K₂Te (Fm3̄m); DFT (PBEsol); calculated direct gap Eg,dir: 2.219 eV
fluorite-type LuH2 (Fm-3m); DFT (PBEsol); C44: 80.50 GPa; Poisson's ratio from the Hill-averaged bulk and shear moduli: 0.254; longitudinal sound velocity vl (polycrystalline): 4.280 km s⁻¹; isotropic aggregate VS: 2.460 km s⁻¹; Debye temperature ΘD from the average sound velocity: 375.2 K; vs experiment: Debye temperature = 361 K
BeZnS₂ (P3m1), ε_[0001] = +3%, uniaxial; r2SCAN meta-GGA; calculated energy band gap: 3.40 eV
MgGeN₂ (P3m1); r²SCAN+D3(BJ); calculated energy band gap: 0.63 eV; vs experiment: MgGeN2 (Pna21): band gap = 4.28 eV (film, optical transmittance)